Compound, Symmetry, Theory, Mean atomic volume [Å3/atom], experiment
hcp Cd, P63/mmc, DFT (PBEsol), 20.9, volume 21.59 Å³/atom (diffraction)
spinel CoCr2O4, Fd-3m, DFT (PBE), 10.4, volume 10.34 Å³/atom (diffraction)
α-Ti, P63/mmc, revTPSS, 17.0, volume 17.66 Å³/atom (diffraction)
Heusler Ni2HfSn, -, optB86b-vdW, 15.1, volume 15.19 Å³/atom (diffraction)